Compound  Space group  Case  lab value  Theory  Remark  Theoretical band gap [eV]
tetragonal Hf2CN  I4_1/amd  (001) facet, t_film = 9.1 Å  -  hybrid DFT (HSE06)  -  0.00
trigonal KRuTeO6  P312  (11-20) facet, t_film = 5.2 Å  -  DFT (PBEsol)  not the ground state  0.58
hexagonal Co2Pd  P-62m  (10-10) facet, t_film = 11.7 Å  -  hybrid DFT (HSE06)  -  0.00
monoclinic AlGa3N3P  Pm  -  -  hybrid DFT (HSE06)  -  0.48
tetragonal Hf2TiGe2  P4/mbm  -  -  optB88-vdW  -  0.00
orthorhombic Li2CdGeS4  Fmm2  -  Li2CdGeS4 (Pmn21): optical gap = 3.1 eV (diffuse-reflectance spectroscopy)  r2SCANh  -  3.40
Fe5Ir  Cmmm  (010) surface, 17.3 Å film  -  DFT (PBEsol)  -  0.00
rhombohedral Hf2CSn  R3m  (11-20) facet, t_film = 8.2 Å  -  hybrid DFT (HSE06)  -  0.00
monoclinic Pb2SnSe3  C2/m  -  Pb2SnSe3 (alloy, Fm-3m): band gap = 0.1 eV (film, doped, 2 K, infrared Landau-level magneto-spectroscopy)  hybrid DFT (HSE06)  -  0.31
tetragonal MgCd4Se5  I-4  (100) facet, t_film = 14.4 Å  -  DFT (r2SCAN)  -  1.02
Pt3AgCu8  -  slab model of the (001) surface, slab thickness ca. 13 Å, Miller indices {111} referred to the underlying cubic lattice  -  DFT (r2SCAN)  -  0.00
hexagonal CsScS2  P6_3/mmc  (11-20) facet, t_film = 9.6 Å  -  hybrid DFT (HSE06)  -  2.79
triclinic Sc8Hf2Zr  P-1  -  -  HISS  -  0.00
hexagonal Ta2Ni3Ge  P6_3/mmc  (10-10) facet, t_film = 12.6 Å  -  DFT (PBEsol)  -  0.00
trigonal Hg8N4ICl3  P-3m1  -  -  hybrid DFT (HSE06)  -  1.95
cubic CaZn  Pm-3m  -  -  r2SCAN+rVV10  -  0.00
tetragonal Hf2Rh2Au  P4/mbm  (100) facet, t_film = 7.4 Å  -  hybrid DFT (HSE06)  -  0.00
monoclinic NdY3S6  P2_1/m  (010) facet, t_film = 5.9 Å  -  hybrid DFT (HSE06)  doubtful  2.67
tetragonal CeY2In3  P4/mmm  -  -  DFT (PBEsol)  -  0.00
CuAgTlAlS4  I-4  -  -  DFT (r2SCAN)  -  0.39
tetragonal Ti3VCo4  P4/mmm  (110) facet, t_film = 10.4 Å  -  DFT (r2SCAN)  doubtful  0.00
orthorhombic Ti6Ru5Ir  Immm  -  -  MS-PBEl  -  0.00
orthorhombic Ca2PbO4  Fmmm  -  Ca2PbO4 (orthorhombic, Pbam): band gap = 2.94 eV (powder)  B1WC  -  2.70
trigonal MgCdSSe  P3m1  (11-20) facet, t_film = 8.3 Å  -  DFT (r2SCAN)  -  2.79